* orthorhombic CaCl₂ (Pnnm, #58): GW (G0W0@PBE) (remark: doubtful: the cell may not be fully relaxed) theoretical minimum direct band gap 8.556 eV [lab value: band gap = 10.5 eV (single crystal, XPS and quantum yield)]
* FeCoNi2 (R-3m), -1% biaxial strain in the (0001) plane: SevenNet-l3i5 (machine-learned potential) strain energy Es 2.224 meV per atom, average in-plane stress (σxx + σyy)/2 (tensile > 0) -3.397 GPa
* ordered Hf₀.₅Ti₀.₅Te₂, two-dimensional structure: PBEsol electronic DOS in a window of about ±0.2 eV centered on the Fermi energy 0.402 states/eV per atom, average two-dimensional elastic modulus E2D 44.21 N/m
* monoclinic ordered Sn₀.₅Si₂Ge₁.₅C (Cm, #8), uniaxial strain ε = -1% along [001]: PBEsol maximum distance from Si to its first-shell neighbors 2.072 Å, strain averaged over the two transverse directions 0.176 %
* tetragonal Ba₂ZrNbO₆ (P4/mmm, #123): SevenNet-l3i5 (machine-learned potential) (remark: without LO-TO splitting) highest phonon wavenumber at q = 0 (without LO–TO splitting) 653 cm-1
* Hg2Zn6S7Se (P3m1), +2% biaxial strain in the (11-20) plane: Stillinger-Weber (force field) atomic volume 21.8 A^3/atom
* Ni2GeO4 (Fd-3m), +1.5% biaxial strain in the (001) plane: mBJ magnetic moment 0.57 μ_B/atom
* Ge: r2SCAN+D3(BJ) atomic volume 22.6 A^3/atom [lab value: volume = 22.63 Å³/atom (diffraction)]
* cubic TaB (Fm3̄m, #225), with the lattice vectors of TaC: CHGNet 0.3.0 (machine-learned potential) (remark: without LO-TO splitting) highest phonon wavenumber at q = 0 (without LO–TO splitting) 435 cm-1
* LiCo3O6 (C2/m): r2SCAN highest spin moment of any atom 0.585 Bohr magnetons
* antiperovskite Mn₃GaC, AFM, alternating (111) planes: PBEsol ρ 7.630 g/cc, mean nearest-neighbour distance 2.035 Å
* trigonal NbWS₂Te₂ (P3m1, #156), uniaxial strain ε = -0.5% along [11̄00]: PBE+D3(BJ) strain averaged over the two transverse directions 0.098 %
* tetragonal InNaO (P4/mmm, #123): PBE atomic volume 17.5 A^3/atom
* rhombohedral Bi₂Te₃ (R3̄m, #166), +1.6% isotropic strain within the (0001) plane: GFN1-xTB (tight binding) atomic volume 30.5 A^3/atom [lab value: unstrained Bi2Te3 (R-3m): volume = 33.87 Å³/atom (diffraction)]
* hexagonal ScYN₂ (P6̄m2, #187), pressure: 5 GPa: PW91+U atomic volume 15.0 A^3/atom
* monoclinic WNb₃C₂N₂ (Pm, #6): MACE-MPA-0 (machine-learned potential) lowest optical phonon frequency at Γ (imaginary shown as negative) 130.8 cm-1
* rhombohedral AlGaMgO₄ (R3m, #160), +2.4% isotropic strain within the (112̄0) plane: PET-MAD-S 1.6 (machine-learned potential) strain energy Es 9.053 meV per atom, average in-plane stress (σxx + σyy)/2 (tensile > 0) 5.744 GPa
* Li2SeO (P-6m2): PBE electronic DOS in a window of about ±0.2 eV centered on the Fermi energy 0.151 states/eV per atom
* LiInS2 (P3m1): PET-MAD-S 1.6 (machine-learned potential) (remark: without LO-TO splitting) highest phonon wavenumber at q = 0 (without LO–TO splitting) 409 cm-1 [lab value: LiInS2 (Pna21): highest zone-centre phonon = 400.4 cm⁻¹ (single crystal, polarized infrared reflectivity fit)]
* FePtNi6 (P4/mmm): PBEsol a-axis length 3.550 Å, lattice parameter c 7.066 Å, ρ 11.25 g/cc, mean nearest-neighbour distance 2.465 Å, shortest Pt–X distance (X in the first shell) 2.510 Å, maximum distance from Pt to its first-shell neighbors 2.559 Å
* AgNO3 (R-3c): HSE06@PBE theoretical energy gap 3.21 eV
* rock-salt CaO (Fm-3m): PBE ρ 3.287 g/cc, mean nearest-neighbour distance 2.420 Å, a-axis length 4.839 Å, ⟨d⟩ from the Ca site to its 6 NNs 2.420 Å [lab value: density = 3.4 g/cm³ (298 K), a = 4.811 Å (fcc, 298 K)]
* Ta4C5 (I4/m), +2% biaxial strain in the (001) plane: SevenNet-l3i5 (machine-learned potential) strain energy Es 15.07 meV per atom, average in-plane stress (σxx + σyy)/2 (tensile > 0) 9.213 GPa
* W3MoO12 (I4mm): GLLB-SC theoretical energy gap 1.81 eV
* monoclinic Al₅BN₃As₃ (Cm, #8), pressure: 3 GPa: LDA atomic volume 13.8 A^3/atom
* tetragonal ordered Ba₀.₅Sr₀.₅HfO₃ (P4/mmm, #123), uniaxial strain ε = +0.5% along [001]: PBE strain energy Es 0.275 meV per atom, stress along the uniaxial loading direction (positive for tension) 1.446 GPa
* rhombohedral InF₃ (R3̄c, #167), initial space group R3̄c: PBE+D3(BJ) theoretical energy gap 4.29 eV [lab value: band gap = 8.2 eV]
* cubic Ni₇Au (Fm3̄m, #225), sheared by +3% between the [110] and [001] axes: PBEsol theoretical energy gap 0.00 eV
* orthorhombic ordered ZrNCl₀.₅Br₀.₅ (Pmm2, #25), +1.6% isotropic strain within the (001) plane: HSE06@PBE theoretical minimum direct band gap 2.965 eV
* Pd2Ag7Cu3Sn4 (Pm): LDA electronic DOS in a window of about ±0.4 eV centered on the Fermi energy 0.313 states/eV per atom
* NbP (I41md), +3% biaxial strain in the (110) plane: PBEsol atomic volume 16.4 A^3/atom
* orthorhombic ordered W₀.₂₅Mo₀.₇₅S₂ (Pmm2, #25), +2.4% isotropic strain within the (001) plane: PBE+D3(BJ) a-axis length 3.225 Å, b-axis lattice constant 12.38 Å, lattice parameter c 5.421 Å, ρ 5.588 g/cc, mean nearest-neighbour distance 2.395 Å, shortest Mo–X distance (X in the first shell) 2.394 Å